With r2SCAN+SOC, we obtain for AgCuZn2 (space group Pmmn) a theoretical bandgap energy of 0.00 eV. Calculations on MoVB4 (space group Immm) with HSE yield a theoretical bandgap energy of 0.00 eV. Calculations on stannite copper zinc tin sulphide (under uniaxial strain of +0.75% in the [100] direction) with HSE yield a theoretical bandgap energy of 1.24 eV. With HSE, we obtain for ilmenite-type MgGeO3 (space group R-3) (-3% uniaxial strain along [0001]) a theoretical bandgap energy of 5.94 eV. In experiments on unstrained MgGeO3 (Pbca), the optical gap is 5.68 eV (polycrystal, 295 K, diffuse reflectance). Calculations on silicon(IV) selenide (space group Ibam) (pressurized to 6 GPa) with HSE06+D3(BJ) yield a theoretical bandgap energy of 1.82 eV. In experiments on SiSe2 (phase not stated) at ambient pressure, the band gap is 2.4 eV. Calculations on bismuth oxyselenide (space group I4/mmm) (pressurized to 10 GPa) with r²SCAN yield a theoretical bandgap energy of 0.95 eV. With optB88-vdW, we obtain for Hf2TiS3Se3 (space group P3m1) a theoretical bandgap energy of 0.20 eV. Calculations on ReRh2 (space group Cmcm) with GGA-PBEsol yield a theoretical bandgap energy of 0.00 eV.